{"formula": "monoclinic Cs₃La₃Si₂I₄", "sg": "#9", "case": "+0.5% biaxial strain in the (001) plane", "xc": "PBE", "longest distance from I to its first shell of neighbours [Å]": 3.833, "strain normal to the (001) plane [%]": -0.435}
{"formula": "LaCuOSe", "sg": "P4/nmm", "case": "-2% biaxial strain in the (001) plane", "xc": "PBE", "lowest optical phonon at the zone centre (negative if imaginary) [cm⁻¹]": 65.15, "mean electronic relative permittivity": 8.069, "long-wavelength refractive index (mean over directions)": 2.841}
{"formula": "tetragonal ordered Ti₀.₅Zr₀.₅N", "sg": "#123", "xc": "PET-OMAD-S (machine-learned potential)", "formation energy [eV per atom]": -1.9}
{"formula": "tetragonal ordered GaP₀.₅As₀.₅", "sg": "#115", "case": "+1.5% shear strain between [110] and [001]", "xc": "LDA", "energy relative to the unstrained cell [meV/atom]": 0.916, "shear stress [GPa]": 0.925}
{"formula": "MnPS₃", "case": "two-dimensional (2D) nanosheet, -1.5% biaxial strain in its plane", "xc": "PBE", "work function [eV]": 5.2}
{"formula": "SiWO5", "sg": "I4mm", "case": "at 10 GPa", "xc": "PBEsol", "volume [Å³ per atom]": 14}
{"formula": "trigonal AsBNP", "sg": "#156", "xc": "PET-OMat-S (machine-learned potential)", "lowest optical phonon at the zone centre (negative if imaginary) [cm⁻¹]": 115.7}
{"formula": "trigonal Ba₃ZrSn₂O₉", "sg": "#164", "xc": "SevenNet-l3i5 (machine-learned potential)", "formation energy [eV per atom]": -2.6}
{"formula": "monoclinic ordered In₀.₂₅Ga₀.₂₅Al₀.₅P", "sg": "#6", "xc": "GFN1-xTB (tight binding)", "volume [Å³ per atom]": 23}
{"formula": "monoclinic PbBi", "sg": "#12", "xc": "PBE", "lattice constant a [Å]": 15.91, "lattice constant b [Å]": 4.754, "lattice constant c [Å]": 7.425, "density [g/cm³]": 9.878, "mean distance to the nearest neighbour [Å]": 3.196, "β of the conventional cell [°]": 94.63}
{"formula": "tetragonal NbSe₂", "sg": "#88", "xc": "PBEsol", "density of states within about 0.4 eV of the Fermi level [states/eV per atom]": 0.478}
{"formula": "trigonal ScGe₂SbTe₅", "sg": "#156", "case": "+1% biaxial strain in the (0001) plane", "xc": "rev-vdW-DF2", "strain normal to the (0001) plane [%]": -0.800}
{"formula": "monoclinic NaNiSe₂", "sg": "#15", "case": "+2% biaxial strain in the (001) plane", "xc": "PBEsol", "longest distance from Ni to its first shell of neighbours [Å]": 2.322, "strain normal to the (001) plane [%]": -1.683}
{"formula": "orthorhombic HfGeSi₂O₈", "sg": "#47", "case": "at 20 GPa", "xc": "HSE06@PBE", "calculated band gap [eV]": 3.9}
{"formula": "trigonal SnAl₂", "sg": "#164", "xc": "PBE+D3(BJ)", "remark": "without LO-TO splitting", "highest zone-center phonon [cm⁻¹]": 293}
{"formula": "monoclinic CuGaW₂O₈", "sg": "#15", "case": "+2% biaxial strain in the (100) plane, other dimensions held", "xc": "WC", "calculated band gap [eV]": 0.8}
{"formula": "orthorhombic TaMoRuCo", "sg": "#47", "xc": "PET-OMat-S (machine-learned potential)", "lowest optical phonon at the zone centre (negative if imaginary) [cm⁻¹]": 69.17}
{"formula": "Er", "sg": "P63/mmc", "xc": "PET-OMat-S (machine-learned potential)", "volume [Å³ per atom]": 31, "measured": "volume 30.64 Å³/atom (diffraction)"}
{"formula": "trigonal ordered ZrW₀.₅Mo₁.₅N₃", "sg": "#156", "case": "-2% biaxial strain in the (11-20) plane", "xc": "PET-OMat-S (machine-learned potential)", "energy relative to the unstrained cell [meV/atom]": 15.98, "mean in-plane stress, positive in tension [GPa]": -11.89}
{"formula": "tetragonal In₃P₂As", "sg": "#119", "xc": "rev-vdW-DF2", "volume [Å³ per atom]": 27}
{"formula": "trigonal ScAl₃O₆", "sg": "#164", "xc": "MACE-MPA-0 (machine-learned potential)", "shear modulus (Hill average) [GPa]": 101.4, "Young's modulus (Hill average) [GPa]": 259.3, "elastic constant C11 [GPa]": 323.2, "elastic constant C12 [GPa]": 166.7, "elastic constant C13 [GPa]": 122.1, "elastic constant C33 [GPa]": 300.8}
{"formula": "orthorhombic ordered CdS₀.₈Se₀.₂", "sg": "#44", "case": "+2.4% uniaxial strain along [001], other dimensions held", "xc": "Stillinger-Weber (force field)", "energy relative to the unstrained cell [meV/atom]": 4.532, "uniaxial stress, positive in tension [GPa]": 2.371}
{"formula": "trigonal Hg₆S₅Se", "sg": "#156", "xc": "LDA", "bulk modulus [GPa]": 65}
{"formula": "monoclinic ordered YSc₀.₅Ga₀.₅N₂", "sg": "#8", "xc": "PBEsol", "calculated band gap [eV]": 0.7}
{"formula": "α-berlinite (AlPO₄)", "case": "-1% biaxial strain in the (0001) plane", "xc": "PBE", "volume [Å³ per atom]": 14, "measured": "unstrained AlPO4 (P3221): volume 12.88 Å³/atom (298 K, diffraction)"}
{"formula": "cubic Hg₃Bi", "sg": "#225", "xc": "PET-OMat-S (machine-learned potential)", "elastic constant C11 [GPa]": 34.17, "elastic constant C12 [GPa]": 37.54, "elastic constant C44 [GPa]": -7.80}
{"formula": "tetragonal YScN₂", "sg": "#123", "xc": "MACE-MPA-0 (machine-learned potential)", "remark": "without LO-TO splitting", "highest zone-center phonon [cm⁻¹]": 518}
{"formula": "beta-TiCl3", "sg": "P63/mcm", "xc": "PBE+D3(BJ)", "volume [Å³ per atom]": 23, "measured": "volume 24.77 Å³/atom (diffraction)"}
{"formula": "rhombohedral HfTa₂MoC₄", "sg": "#160", "case": "+1.5% uniaxial strain along [1-100]", "xc": "PBEsol", "volume [Å³ per atom]": 11}
{"formula": "monoclinic Ge₂HfN₄", "sg": "#9", "xc": "PBEsol", "calculated band gap [eV]": 1.4}
{"formula": "tetragonal Pb₂BiTaO₆", "sg": "#87", "xc": "LDA", "electron effective mass [electron masses]": 0.38}
{"formula": "TiTe2", "sg": "P63/mmc", "case": "on the lattice of MoTe2", "xc": "rev-vdW-DF2", "mean distance to the nearest neighbour [Å]": 2.756, "mean distance from the Ti site to its 6 nearest neighbours [Å]": 2.756}